- MnFe2CoNi8 (space group Pmmm): WC density of states within about 0.4 eV of the Fermi energy 0.793 states/eV per atom, spin polarisation near the Fermi level -32.49 %, largest on-site spin moment 3.284 μ_B
- monoclinic InGa4AlAs6 (space group Cm): PET-OMat-S (machine-learned potential) ΔE_f -0.32 eV/atom
- monoclinic ordered Sn0.5Si0.5O2 (space group C2), -1.2% (010) biaxial strain: GGA-PBE effective mass of electrons 0.64 m₀
- LaScO3 (space group P3m1): HSE theoretical direct band gap 5.281 eV [measured: LaScO3 (Pnma): band gap 6.0 eV (onset of optical conductivity)]
- monoclinic NaSb (space group P2_1/c), +3% strain applied along the [100] axis: GGA-PBE effective mass of electrons 0.24 m₀
- ordered MoS1.5Se0.5, two-dimensional crystal, in-plane ε_xx = ε_yy = -1%: revPBE (remark: doubtful) conduction band minimum below the vacuum level 3.54 eV
- cubic VC (space group Fm-3m), keeping the TiC lattice: GGA-PBE density of states within about 0.2 eV of the Fermi energy 0.693 states/eV per atom, mean carrier speed at the Fermi energy 3.978 10⁵ m/s, Hill shear modulus 146.8 GPa, Young's modulus E in the Hill approximation 345.9 GPa, single-crystal elastic constant C11 358.3 GPa, single-crystal elastic constant C12 89.42 GPa [measured: unstrained VC (Fm-3m): shear modulus 157 GPa (298 K); unstrained VC (cubic face-centered, Fm-3m): Young's modulus 431 GPa]
- rhombohedral Ta3MoVC5 (space group R3m): GGA-PBE cell volume per atom 10.6 Å³ per atom
- orthorhombic ordered W0.5Mo0.5 (space group Cmme): GGA-PBEsol unit-cell parameter a 3.139 angstrom, b-axis length 4.445 angstrom, unit-cell parameter c 8.895 angstrom, ρ 14.97 g/cm3, mean nearest-neighbour distance 2.716 angstrom, shortest W nearest-neighbour distance 2.721 angstrom
- trigonal ZrMoCN (space group P3m1): GGA-PBEsol (remark: without LO-TO splitting) highest Γ-point phonon frequency 634 cm⁻¹
- NbMoCSi (space group P3m1): MACE-MPA-0 (machine-learned potential) ΔE_f -0.21 eV/atom
- trigonal Mg3Zn2CdSe6 (space group P31m): GGA-PBE effective mass of electrons 0.13 m₀